AuCo$_{2}$AlO$_{4}$ [C2/m, No. 12] by GGA-PBEsol → V/N 10.3 Å^3/atom
LuMn$_{4}$Al$_{8}$ [I4/mmm, No. 139], +3.6% shear strain between [110] and [001] by GGA-PBEsol → average DOS within approximately ±0.4 eV of the Fermi level 0.666 states/eV per atom, strain energy E$_{s}$ 4.879 meV atom⁻¹, τ 3.078 GPa
HfWN$_{2}$ [P-3m1, No. 164] by GGA-PBEsol → volumetric mass density 15.12 g/cm³, average distance from each atom to its closest neighbor 2.206 Å, lattice parameter along the a axis 2.910 Å, unit-cell parameter c 5.849 Å, mean distance between the tungsten site and the 6 closest atoms 2.185 Å
PbGeTi$_{2}$O$_{6}$ [P4/mmm, No. 123], on the lattice of PbGeHf2O6 by GGA-PBE (remark: doubtful) → m$_{e}$* 0.73 m₀
La2FeNiGa4 [Amm2], +3.6% biaxial strain in the (001) plane, other dimensions held by GGA-PBE → average distance from each atom to its closest neighbor 2.696 Å, shortest center-to-vertex distance in the Ga coordination polyhedron 2.450 Å, maximum first-shell bond length around gallium 2.673 Å
RhNiAl$_{2}$ [C2/m, No. 12] by PET-OMat-S (machine-learned potential) → G$_{Hill}$ 48.83 GPa, E$_{Hill}$ 132.0 GPa, Poisson's ratio ν$_{H}$ in the Hill approximation 0.352, longitudinal sound velocity v$_{l}$ (polycrystalline) 5.670 km s⁻¹, polycrystalline transverse sound velocity 2.712 km s⁻¹, Debye characteristic temperature from elastic data 381.5 K
Cd$_{2}$STe [P3m1, No. 156] by GGA-PBEsol (remark: doubtful: the gap is so narrow that the bands may be crossed or inverted) → calculated minimum direct band gap 0.019 eV
Pb$_{3}$S$_{2}$Se [Cmcm, No. 63] by GGA-PBE → ΔH$_{f}$ -0.55 eV per atom
Mg$_{6}$Cd$_{2}$CN [P4/mmm, No. 123] by GGA-PBE → average DOS within approximately ±0.2 eV of the Fermi level 0.318 states/eV per atom
Pb2MoO5 [C2/m], -1% uniaxial strain along [010] by GGA-PBE (remark: doubtful) → m$_{e}$* 1.18 m₀
cubic trivanadium silicide, +3% biaxial strain in the (001) plane by LDA → V/N 12.6 Å^3/atom [experiment: unstrained V3Si (Pm-3n): volume 13.24 Å³/atom (diffraction)]
B$_{4}$SbN$_{3}$ [P-43m, No. 215] by GGA-PBE → V/N 8.9 Å^3/atom
mercury ferrite [I4$_{1}$/amd, No. 141] by r²SCAN → total magnetic moment per atom 0.00 Bohr magnetons per atom
β-magnesium arsenide [P-3m1, No. 164], +1% biaxial strain in the (10-10) plane by revTPSS (remark: doubtful) → m$_{e}$* 0.31 m₀
LaYAl$_{2}$O$_{6}$ [I-42m, No. 121], +2.4% uniaxial strain along [110] by GGA-PBEsol → lattice parameter along the a axis 5.311 Å, unit-cell parameter c 7.498 Å, volumetric mass density 5.936 g/cm³, average distance from each atom to its closest neighbor 1.996 Å, shortest center-to-vertex distance in the Y coordination polyhedron 2.326 Å, maximum first-shell bond length around yttrium 2.655 Å
Pt$_{2}$Cu$_{3}$ [P-3m1, No. 164], on the lattice of Pt2Al3 by r²SCAN → average distance from each atom to its closest neighbor 2.540 Å, mean first-shell distance ⟨R⟩ for the Cu site 2.752 Å